First-principles data

crystal & space group & system & method & atomic volume [Å³/atom] & lab value \\
\hline
Pb3Zn2S2Te3 & Imm2 & - & PBEsol+SOC & 33 & - \\
Hg3ZnTe4 & Amm2 & - & PBEsol+U & 33 & - \\
FePt5 & C2/m & -2% biaxial strain in the (100) plane & MEAM (force field) & 14 & - \\
BeAs2 & C2/c & -0.8% biaxial strain in the (001) plane & MACE-MPA-0 (machine-learned potential) & 19 & - \\
Ga2Al4P5As & P3m1 & -4.5% biaxial strain in the (0001) plane & r²SCAN+D3(BJ) & 19 & - \\
HfRhPtZn & I-4m2 & - & DFT-r2SCAN & 16 & - \\
Hf2TiS6 & P-31m & - & DFT (LDA) & 20 & - \\
TiSn2Te6 & R-3 & R-3 order with 33% unlike pairs & rev-vdW-DF2 & 30 & - \\
CuGePSe & R3m & +0.75% biaxial strain in the (10-10) plane & DFT-r2SCAN & 20 & - \\
Nb2Fe3 & I4/mmm & - & DFT-r2SCAN & 14 & - \\
L12 Pt3Sn & Pm-3m & - & DFT-PBEsol & 16 & volume = 16.00 Å³/atom (diffraction) \\
ZrCoZn5 & P4/mmm & -0.8% biaxial strain in the (001) plane & MACE-MPA-0 (machine-learned potential) & 16 & - \\
Ti2Te & P63/mmc & - & mBEEF & 20 & - \\
SrSn4Se4S & Immm & - & DFT-PBEsol & 27 & - \\
Sn2As2Se5 & P-3m1 & P-3m1 order with 14% unlike pairs & rev-vdW-DF2 & 25 & - \\
HfNbSe4 & P-3m1 & - & rVV10 & 24 & - \\
Fe2Co2In & R-3m & - & DFT-r2SCAN & 13 & - \\
BaAg2GeSSe3 & Cm & -1.5% uniaxial strain along [100] & DFT-r2SCAN & 26 & - \\
YAgSe2 & C2/m & +3% biaxial strain in the (100) plane & DFT-r2SCAN & 27 & - \\
PuRu3C & Pm-3m & - & DFT-HSE06 & 14 & - \\
Cd2Hg2SSe3 & P3m1 & - & Stillinger-Weber (force field) & 27 & - \\
Ni2AlIn & Pmma & - & MACE-MPA-0 (machine-learned potential) & 16 & - \\
barium lithium orthosilicate & I-42m & - & rigid-ion Morse (force field) & 12 & Li2BaSiO4 (P63cm): volume = 12.55 Å³/atom (298 K, diffraction) \\
Ti4CoNi3Si4 & Pm & - & PET-OMat-S (machine-learned potential) & 13 & - \\